Within PBE, GePt<sub>3</sub> [C2/m, no. 12] (3 GPa) (remark: doubtful) is found to have a DOS within ~0.2 eV of E<sub>F</sub> of 0.250 states/eV per atom.

ordered MgS<sub>0.5</sub>Te<sub>0.5</sub> [P4/mmm, no. 123] (8 GPa) was studied in PBEsol, where its volume per atom equals 19.6 Å^3/atom.

Within PBE, ordered Ga<sub>0.6</sub>Al<sub>0.4</sub>As<sub>0.8</sub>P<sub>0.2</sub> [R3m, no. 160] is found to have a S-wave velocity of the polycrystalline material of 3.134 km/s and a Debye temperature from elastic constants of 363.5 K.

Within PBE, CdLa<sub>2</sub>Se<sub>4</sub> [I-42d, no. 122] is found to have a ΔE<sub>f</sub> of -1.54 eV per atom.

Ba2SnO4 [I4/mmm] was studied in rigid-ion Morse (force field), where its G<sub>H</sub> equals 48.70 GPa, its Young's modulus (Voigt–Reuss–Hill average) equals 125.8 GPa, its stiffness matrix element C11 equals 188.1 GPa, its stiffness matrix element C12 equals 61.75 GPa, its stiffness matrix element C13 equals 56.29 GPa and its stiffness matrix element C33 equals 181.9 GPa.

Experimentally, Se (P3221) has a volume of 27.26 Å³/atom (diffraction). trigonal Se was studied in PBEsol+D3(BJ) (remark: doubtful: it relaxed to a cell whose proportions differ from the given one's by over 8%), where its volume per atom equals 22.3 Å^3/atom.

In experiments on ZrO2 (P42/nmc), the band gap is 5.8 eV (tetragonal). ZrO2 [P42/nmc] was studied in PBE0, where its calculated band-gap energy equals 6.49 eV.

Within r2SCAN+rVV10, a 2D sheet of AlN is found to have an electron affinity χ of 2.14 eV.

A-Gd<sub>2</sub>O<sub>3</sub> was studied in r2SCAN, where its orientationally averaged effective hole mass (harmonic average) equals 1.014 m0 and its largest on-site spin moment equals 6.752 Bohr magnetons.

Within r2SCAN, AlAs<sub>3</sub>Ga<sub>2</sub> [P3m1, no. 156] is found to have a volume per atom of 22.8 Å^3/atom.

AsClGaLi [I2<sub>1</sub>2<sub>1</sub>2<sub>1</sub>, no. 24] (6 GPa) was studied in PBE, where its a-axis length equals 5.782 Å, its lattice constant b equals 5.939 Å, its lattice constant c equals 9.267 Å, its density equals 3.904 g/cm^3, its average nearest-neighbor distance equals 2.325 Å and its shortest As–neighbor distance in the first coordination shell equals 2.339 Å.

Within PET-OMat-S (machine-learned potential), ordered Na<sub>0.5</sub>Li<sub>0.5</sub>S [P3m1, no. 156] (under biaxial strain of +0.75% in the (0001) plane) is found to have a total energy per atom referenced to zero strain of 0.526 meV/atom and a ⟨σ<sub>∥</sub>⟩ (tension positive) of 0.543 GPa.